CdI2-type SiS2 (P-3m1), substitutional nickel on the silicon site (NiSi), 1 of 9 replaced by r²SCAN+rVV10 → calculated widest gap near the Fermi level 1.161 eV, calculated gap between filled and empty levels 1.161 eV
Ga3Al4BN8 (Cm), neutral boron self-interstitial (B_i), supercell size: 48 atoms by BLYP → calculated widest gap near the Fermi level 1.579 eV, calculated gap between filled and empty levels 0.402 eV
PtNi3O6 (R3), substitutional gold on the nickel site (AuNi) (site 3 of 3), 1 of 12 replaced by HSE → calculated widest gap near the Fermi level 1.671 eV, calculated gap between filled and empty levels 1.671 eV, net spin moment of the cell 1 μB, largest spin moment on one atom 1.735 μB
Pb7Se4Te3 (Immm) by r²SCAN → calculated widest gap near the Fermi level 0.735 eV, calculated gap between filled and empty levels 0.735 eV
InGa3P2As2 (Amm2), neutral vacant gallium site (VGa) (site 1 of 2), supercell size: 32 atoms by HSE → calculated widest gap near the Fermi level 1.170 eV, calculated gap between filled and empty levels 0.000 eV
Ga8P6AsSb (Amm2) by HSE → calculated widest gap near the Fermi level 1.540 eV, calculated gap between filled and empty levels 1.540 eV
LiScPdGe (F-43m), Lu substituting for Sc, 25% Lu by r²SCAN (remark: doubtful: the cell isn't fully relaxed) → calculated widest gap near the Fermi level 0.640 eV, calculated gap between filled and empty levels 0.640 eV
β-Ga2Se3, substitutional copper on the gallium site (CuGa) (site 2 of 2), 1 of 12 replaced by GGA-PBEsol → calculated widest gap near the Fermi level 0.969 eV, calculated gap between filled and empty levels 0.000 eV [expt.: undoped Ga2Se3 (β, Cc): band gap 1.98 eV (300 K, indirect, optical absorption)]
Th2S3-type Ti2O3 (Pnma), substitutional hafnium on the titanium site (HfTi) (site 2 of 2), 4.17% Hf doping by HSE → calculated widest gap near the Fermi level 0.789 eV, calculated gap between filled and empty levels 0.789 eV [expt.: undoped Ti2O3 (corundum, R-3c): band gap 0.2 eV (optical conductivity)]
MgCd4Zn3S8 (Cm) by SCAN0 → calculated widest gap near the Fermi level 3.547 eV, calculated gap between filled and empty levels 3.547 eV
Rb2Pt3S4 (Fmmm) by GW (G₀W₀@r²SCAN) → calculated widest gap near the Fermi level 2.401 eV, calculated gap between filled and empty levels 2.401 eV
RbInMo2O8 (P-3m1) by HISS → calculated widest gap near the Fermi level 6.481 eV, calculated gap between filled and empty levels 6.481 eV